Calculated properties

Q: What does LDA give for a nanosheet of WMoSe$_{2}$Te$_{2}$ in Pm, No. 6 (3-layer) (remark: doubtful)?
A: The IP is 5.12 eV.

Q: What does PBEsol give for InGa2AsSb2 in P3m1?
A: The V/N is 28.4 Å³/atom.

Q: What does PBEsol give for PtPdSi$_{2}$ (010) in P2$_{1}$/m, No. 11 (7.1 Å thick film)?
A: The density of states within about 0.2 eV of the Fermi energy is 0.366 states/eV per atom.

Task: estimate the PET-OMat-S (machine-learned potential) result for zinc-blende ZnS in F-43m.
Answer: v$_{L}$ (polycrystal) 5.342 km s⁻¹, isotropic aggregate V$_{S}$ 2.896 km s⁻¹ and θ$_{D}$ from the mean sound velocity 353.2 K
Experiment gives it a longitudinal speed of sound of 5.51 km/s (β), a transverse speed of sound of 2.56 km/s (sphalerite) and a Debye temperature of 339 K (calorimetric, low-temperature heat capacity).

Task: estimate the rVV10 result for SrCaPb$_{2}$Ti$_{4}$O$_{12}$ in I4/mmm, No. 139.
Answer: calculated electronic band gap 1.87 eV

Task: estimate the PBE result for a nanosheet of Bi$_{2}$Te$_{3}$ in R$\bar{3}$m, No. 166 (1L nanosheet).
Answer: electron affinity χ 4.30 eV
Experimentally, Bi2Te3 (R-3m) has an electron affinity of 5.2 eV.

Task: estimate the PBE result for TaRu$_{2}$Al (110) in P4/mmm, No. 123 (6.5 Å thick film).
Answer: workfunction 4.66 eV

Task: estimate the PBEsol result for Cd2SnS2Se in I4mm (remark: doubtful).
Answer: density of states within about 0.4 eV of the Fermi energy 0.152 states/eV per atom

Q: What does B3LYP give for ScInAl$_{2}$N$_{4}$ in P3m1, No. 156?
A: The calculated electronic band gap is 3.17 eV.

Task: estimate the HSE06 result for Cu substituting for Hg in Cd2HgS3 in P3m1 (1 in 4) (remark: doubtful).
Answer: net magnetic moment of the simulation cell (spin only) 0.000 μB and maximum spin magnetic moment on a single atom 0.000 μB

Task: estimate the PBEsol result for GdCo5 in P6/mmm (remark: not the ground state).
Answer: magnetization M 2.31 μ_B/atom
In experiments on it, the saturation moment per atom is 0.217 μB.

Task: estimate the vdW-DF-cx result for a neutral silicon vacancy in ordered Ge$_{0.5}$Si$_{0.5}$O$_{2}$ in Cmmm, No. 65 (relative to the pure elements, supercell of 24 atoms) (remark: doubtful: it includes the strain energy of another functional's geometry).
Answer: ΔE$_{f}$ 14.01 eV

Task: estimate the r2SCAN result for ordered Mg$_{0.25}$Zn$_{0.75}$O in Pm$\bar{3}$m, No. 221.
Answer: density 6.135 g/cm^3, ⟨d$_{NN}$⟩ 2.127 angstrom, cell parameter a 4.254 angstrom, average bond length from Zn to its 6 closest atoms 2.127 angstrom and average bond length from Mg to its 6 closest atoms 2.127 angstrom

Q: What does LDA give for a nanosheet of WSeTe in Pnnm, No. 58 (1L nanosheet)?
A: The electron band mass is 0.36 m_e.

Q: What does WC give for Co$_{2}$PtPdSi$_{2}$ in P$\bar{4}$m2, No. 115 (remark: doubtful: it includes the strain energy of another functional's geometry)?
A: The ΔE$_{f}$ is -0.45 eV atom⁻¹.

Task: estimate the PBE result for a neutral O vacancy (site 1 of 6) in MgZn5O6 in P3m1 (36-atom cell).
Answer: average outward displacement of the defect's nearest neighbors -0.205 angstrom and largest host-atom relaxation distance 0.279 angstrom

Task: estimate the LDA result for 4H hexagonal Ag.
Answer: density of states within about 0.4 eV of the Fermi energy 0.276 states/eV per atom

Q: What does LDA give for SrRu$_{2}$As$_{2}$ in I4/mmm, No. 139 (remark: doubtful: it includes the strain energy of another functional's geometry)?
A: The ΔE$_{f}$ is -0.67 eV atom⁻¹.

Task: estimate the PBEsol result for an antimony-on-germanium substitution (next to 1 Si and 3 Sn) in Sn$_{2}$SiGe$_{3}$ in P3m1, No. 156 (1 in every 12 substituted).
Answer: density of states within about 0.4 eV of the Fermi energy 0.162 states/eV per atom

Task: estimate the PBEsol+D3(BJ) result for Si substituting for Al in delafossite CuAlO2 in R-3m (1 in 7) (remark: doubtful: it includes the strain energy of another functional's geometry).
Answer: substitution energy 2.56 eV

Task: estimate the PBEsol result for the (11-20) surface of In2CTe in R3m (7.9 Å film).
Answer: IP 4.87 eV

Task: estimate the SevenNet-l3i5 (machine-learned potential) result for cubic spinel ZnIn$_{2}$O$_{4}$.
Answer: ΔE$_{f}$ -1.52 eV atom⁻¹

Q: What does PBE give for a neutral germanium vacancy (site 1 of 2) in ordered Ge$_{2.5}$Si$_{0.5}$N$_{4}$ in I$\bar{4}$, No. 82 (supercell size: 28 atoms)?
A: The average outward displacement of the defect's nearest neighbors is 0.048 angstrom and the largest host-atom relaxation distance is 0.146 angstrom.

Task: estimate the vdW-DF2 result for ordered Cs$_{0.5}$K$_{0.5}$Br (11$\bar{2}$0) in P$\bar{3}$m1, No. 164 (9.4 Å thick film) (remark: doubtful: it includes the strain energy of another functional's geometry).
Answer: surface energy σ 0.30 J m⁻²